PET-OMat-S (machine-learned potential) predicts that Al4N2PAs (R3m) has a volume per atom of 15.7 A^3/atom.
r2SCAN predicts that Li2CN2 (lithium carbodiimide) (I4/mmm) has a volume per atom of 11.7 A^3/atom. When Li2CN2 (I4/mmm) is measured, the volume is 11.78 Å³/atom (diffraction).
BEEF-vdW predicts that Mg2Cu2BiSb (P-4m2) has a volume per atom of 21.8 A^3/atom.
MACE-MPA-0 (machine-learned potential) predicts that tetragonal molybdenum digermanide (-0.8% uniaxial strain along [110]) has a volume per atom of 15.6 A^3/atom. Experiment gives unstrained MoGe2 (Pnma) a volume of 15.65 Å³/atom (diffraction).
r2SCAN predicts that Cu2SnS2Te (Imm2) has a volume per atom of 22.6 A^3/atom.
SevenNet-l3i5 (machine-learned potential) gives A15 V3Pt (Pm-3n) a volume per atom of 14.0 A^3/atom. Experimentally, it has a volume of 13.89 Å³/atom (diffraction).
PBEsol predicts that ordered SnHgSe1.5Te0.5 (R3m) has a volume per atom of 30.5 A^3/atom.
MACE-MPA-0 (machine-learned potential) gives Ta6WMo (Cmmm) a volume per atom of 17.7 A^3/atom.
SevenNet-l3i5 (machine-learned potential) gives FeCo3Ru4Ni6 (Pm) a volume per atom of 11.9 A^3/atom.
rSCAN gives ScBi (scandium monobismuthide) (Pm-3m) a volume per atom of 25.6 A^3/atom.
PET-OMat-S (machine-learned potential) gives Co6InSb (P4/mmm) a volume per atom of 13.0 A^3/atom.
PET-OMat-S (machine-learned potential) gives TiMoAs2 (Pmc21) (-1% uniaxial strain along [001]) a volume per atom of 16.8 A^3/atom.
GAM predicts that ordered InP0.25As0.25Sb0.5 (Aem2) (at 0.5 GPa) has a volume per atom of 32.8 A^3/atom.
BEEF-vdW predicts that Mg8Cu5AuGe2 (C2/m) (at 8 GPa) has a volume per atom of 15.5 A^3/atom.
PBEsol gives Nb3WFe2 (P4/mmm) (no spin) a volume per atom of 14.7 A^3/atom.
r2SCAN+rVV10 gives MoTaS4 (P-6m2) (-0.5% uniaxial strain along [0001]) a volume per atom of 18.7 A^3/atom.
PET-OMat-S (machine-learned potential) gives MgTl2Se4 (P-42m) a volume per atom of 30.8 A^3/atom.
HISS predicts that Ba2AgAl (R3m) has a volume per atom of 43.8 A^3/atom.
HSE12s predicts that Pd5Cu4 (I4/mmm) has a volume per atom of 13.8 A^3/atom.
r2SCAN predicts that TiNi4Cd3 (I4/mmm) has a volume per atom of 14.3 A^3/atom.
PBEsol gives SnGe2O6 (P-31m) a volume per atom of 10.2 A^3/atom.
r2SCAN gives CaPd3Ge (Imma) a volume per atom of 18.5 A^3/atom.
LDA predicts that Co2PtNiSi2 (P-4m2) has a volume per atom of 12.5 A^3/atom.
PET-OMAD-S+D3(BJ) (machine-learned potential) gives GeF4 (germanium(IV) fluoride) (C2/c) a volume per atom of 15.0 A^3/atom. As measured, GeF4 (I-43m) has a volume of 16.50 Å³/atom (diffraction).